Computed values

## PdAl2 (Fm-3m), (111) surface, 6.9 Å film
AM05 results
work function: 4.03 eV

## IrSi (iridium monosilicide) (P2<sub>1</sub>3, #198), (001)-oriented surface, 7.1 Å thick layer
PBEsol results
work function: 4.79 eV
experiment: IrSi (Pnma): work function = 5.08 eV (photoemission in UHV)

## NaFeAs (sodium iron arsenide) (P4/nmm, #129), (100)-oriented surface, 9.8 Å thick layer
PBE results
remark: doubtful
work function: 3.40 eV
experiment: NaFeAs (P4/nmm): work function = 2.45 eV (on the (001) face, by laser photoemission, on a cleaved crystal)

## (100) Pb<sub>2</sub>SnSe<sub>3</sub> surface (Immm, #71), 6.4 Å thick layer
RPBE results
remark: doubtful
work function: 3.93 eV

## (001) MnP-type palladium monosilicide surface, 15.2 Å thick layer
PBEsol results
work function: 4.68 eV

## (100) BaSn surface (Cmcm, #63), 8.1 Å thick layer
PBE results
work function: 3.13 eV

## Ni3Sn3Bi (Cm), (010) surface, 8.2 Å film
r²SCAN+rVV10 results
work function: 4.56 eV

## TaNbN2 (P-6m2), (11-20) surface, 4.4 Å film
PBEsol results
work function: 4.16 eV

## ordered MoSe<sub>0.5</sub>Te<sub>1.5</sub> (Pm, #6), ultrathin sheet, 2 ML
PBE+D3(BJ) results
remark: doubtful
work function: 4.74 eV

## (110) ordered Hf<sub>0.5</sub>Ti<sub>0.5</sub>GeSi surface (F222, #22), 6.5 Å thick layer
r²SCAN results
work function: 4.70 eV

## (001) W<sub>2</sub>MoSi<sub>6</sub> surface (C222, #21), 6.6 Å thick layer
WC results
work function: 4.35 eV

## (111) TaRu<sub>3</sub> surface (Pm-3m, #221), 4.5 Å thick layer
PBE results
work function: 4.80 eV

## TaN (tantalum nitride), (10-10) slab, thickness ≈ 8 Å, V substituted for the outermost Ta
r²SCAN results
work function: 3.19 eV

## (010) ordered Ta<sub>0.5</sub>Nb<sub>0.5</sub>P surface (Imm2, #44), 10.0 Å thick layer
PBE results
work function: 4.75 eV

## rutile VO2 (P42/mnm), (100) surface, 11.4 Å film
PBEsol results
work function: 5.76 eV
experiment: VO2 (P21/c): work function = 4.81 eV

## V<sub>2</sub>SnPtS<sub>4</sub>Se<sub>4</sub>, ultrathin sheet
PBE results
work function: 5.60 eV

## (110) Ti<sub>2</sub>MnCo surface (P4/mmm, #123), 8.3 Å thick layer
PBEsol results
remark: doubtful
work function: 4.54 eV

## ScCd3 (P63/mmc), (0001) surface, 12.0 Å film
rev-vdW-DF2 results
work function: 4.09 eV

## W3GeSi5 (C2), (001) surface, 6.6 Å film
PBEsol results
work function: 4.41 eV

## (111) L12 TiPd<sub>3</sub> surface, 6.7 Å thick layer
PBE results
work function: 4.74 eV

## (110) CsCl-type CoFe surface, 12.1 Å thick layer
PBE results
work function: 4.84 eV

## PtIn2 (Fm-3m), (111) surface, 11.2 Å film
revPBE results
work function: 3.82 eV

## HfSSe, I substituting for S in a sheet, 25% I
PBE results
remark: doubtful
work function: 4.46 eV

## (0001) AuAg<sub>3</sub> surface (P6<sub>3</sub>/mmc, #194), 9.4 Å thick layer
PBEsol results
work function: 4.61 eV

## (11-20) TiTaC<sub>2</sub> surface (R-3m, #166), 4.7 Å thick layer
PBE results
work function: 3.98 eV

## Li<sub>2</sub>GaPTe, (110) slab, thickness ≈ 10 Å, indices referred to the ordered cell, Cu substituted for the outermost Li
revPBE results
work function: 4.85 eV

## (010) Zr<sub>3</sub>CN<sub>2</sub> surface (Immm, #71), 9.2 Å thick layer
PBEsol results
work function: 2.58 eV

## (11-20) Sn<sub>4</sub>C<sub>3</sub>Ge surface (R3m, #160), 9.4 Å thick layer
PBE results
remark: doubtful
work function: 4.42 eV

## ordered W<sub>0.8</sub>Mo<sub>0.2</sub>, (100) slab, ~13 Å slab cut parallel to {211} of the cubic parent structure, with Nb occupying the outermost W sites
PBE results
work function: 3.64 eV

## Ti2MoAl (Fm-3m), (110) surface, 8.9 Å film
PBEsol results
work function: 4.47 eV

## (100) YScPb surface (I4/mmm, #139), 6.7 Å thick layer
r²SCAN results
work function: 3.50 eV

## AlAs, (11-20) film, about 9 Å thick, with P for the outermost As
PBE results
work function: 5.17 eV